At the LDA level, the (010) surface plane of Cd2HgS2Se [Cm] (d_slab = 4.1 Å) shows an electron affinity χ of 4.23 eV. According to PBEsol, a neutral Pb vacancy (next to 4 Ge) in GePb2 [I-4m2] (30-atom cell, Pb-rich) (remark: doubtful: it includes the strain energy of another functional's geometry) has a formation enthalpy of 1.58 eV. According to HSE06, defect chalcopyrite CdAl2Te4 has a calculated widest band gap in the vicinity of the Fermi level of 2.557 eV and a calculated energy separation between the highest filled and lowest empty states of 2.557 eV. At the GW (G0W0@PBE) level, Bi2InSbS6 [Cm] shows a calculated bandgap of 1.57 eV. According to PBEsol, Ga_Si (site 3 of 11) in GeSi11 [Cm] (1 out of 33) (remark: doubtful) has a mean dopant–neighbour distance over the 4 closest atoms of 2.376 angstrom. At the r²SCAN level, the (100) surface of NbVO5 [Pmn21] (9.3 Å film) (remark: doubtful: it includes the strain energy of another functional's geometry) shows a surface formation energy of 0.69 J m-2. At the PBEsol level, the (11-20) surface plane of Cd3SSe2 [P-3m1] (d_slab = 7.9 Å) shows an E_vac − E_VBM of 5.34 eV. According to SCAN, Mn_Fe in FeNiB2 [Pmn21] (25% Mn substitution) has a density of states within about 0.4 eV of the Fermi energy of 0.436 states/eV per atom, a spin polarization P close to the Fermi level of -6.31 %, a total spin moment ms of the cell of 6.124 μ_B and a highest spin magnetic moment among all atomic sites of 1.954 μ_B. According to r²SCAN, the (100) surface of Ni2Cu5 [C2/m] (4.1 Å film) has an average distance from each atom to its closest neighbor of 2.407 angstrom, a geometric slab thickness excluding atomic radii of 3.394 angstrom and a shortest interatomic distance of 2.359 angstrom. At the r²SCAN level, the (110) surface plane of C1b NiMnSb (d_slab = 10.3 Å) (remark: doubtful: it includes the strain energy of another functional's geometry) shows a surface formation energy of 1.31 J m-2. According to PBEsol, the (11-20) surface plane of In5PAs4 [R3m] (d_slab = 6.4 Å) has an E_vac − E_VBM of 4.96 eV. According to rigid-ion Morse (force field), BaSrZr2O6 [I-42m] has a Hill-averaged shear modulus GH of 97.78 GPa, an E_VRH of 243.3 GPa, a C11 of 252.8 GPa, a C12 of 99.74 GPa, a C13 of 87.91 GPa and a C33 of 387.3 GPa. According to PBEsol, the (100) surface plane of YCo2Ge2 [I4/mmm] (d_slab = 3.9 Å) has an average distance from each atom to its closest neighbor of 2.393 angstrom, a geometric slab thickness excluding atomic radii of 2.791 angstrom and a shortest interatomic distance of 2.334 angstrom. According to PBE+D3, the (110) surface of CdO [F-43m] (14.6 Å film) has a surface formation energy of 1.10 J m-2. In the lab, CdO (Fm-3m) shows a mean surface energy of 0.5 J/m² (rough surface enthalpy from heat of dissolution of powder, heat of solution calorimetry). According to HSE06, neutral V_Cl in Cs2CoNiCl6 [P-3m1] (supercell size: 30 atoms) (remark: doubtful) has a calculated widest band gap in the vicinity of the Fermi level of 1.309 eV. At the PBE+D3(BJ) level, Ga3Al2As5 [R3m] shows a calculated widest band gap in the vicinity of the Fermi level of 0.934 eV and a calculated energy separation between the highest filled and lowest empty states of 0.934 eV. Experiment gives Al0.40Ga0.60As (alloy, F-43m) a band gap of 1.92 eV (film, 296 K, band-edge photoluminescence peak energy, composition by AES). According to PBEsol, the (001) surface of CoPd [C2/m] (8.7 Å film) has a density of states within about 0.2 eV of the Fermi energy of 1.292 states/eV per atom, a spin polarization P close to the Fermi level of -77.53 % and a highest spin magnetic moment among all atomic sites of 2.030 μ_B. According to HSE06, the (100) surface plane of matlockite (PbFCl) (d_slab = 10.2 Å) has a calculated bandgap of 4.60 eV. In experiments on bulk PbFCl (P4/nmm), the band gap is 5.2 eV (single crystal, reflection spectroscopy). According to LDA, a neutral Al-on-As antisite (site 4 of 6) in Al7PAs6 [R3m] (56-atom cell) (remark: doubtful) has a total spin moment ms of the cell of 0.500 μ_B and a highest spin magnetic moment among all atomic sites of 0.171 μ_B. At the PBEsol level, VMnAlC [P-6m2] shows a density of states within about 0.4 eV of the Fermi energy of 0.741 states/eV per atom, a spin polarization P close to the Fermi level of 4.02 % and a highest spin magnetic moment among all atomic sites of 1.182 μ_B. At the rVV10 level, BiInI2Br4 [P1] shows a calculated bandgap of 1.81 eV. According to EAM (force field), NiAl7 [Fmmm] has an atomic volume of 16.0 Å3/atom. At the PBE level, the (010) surface plane of TiHf2NbC4 [C2/m] (d_slab = 7.9 Å) shows a density of states within about 0.2 eV of the Fermi energy of 0.325 states/eV per atom. According to optB88-vdW, ScSbSe2Te [R3m] has an enthalpy of formation of -0.90 eV atom⁻¹.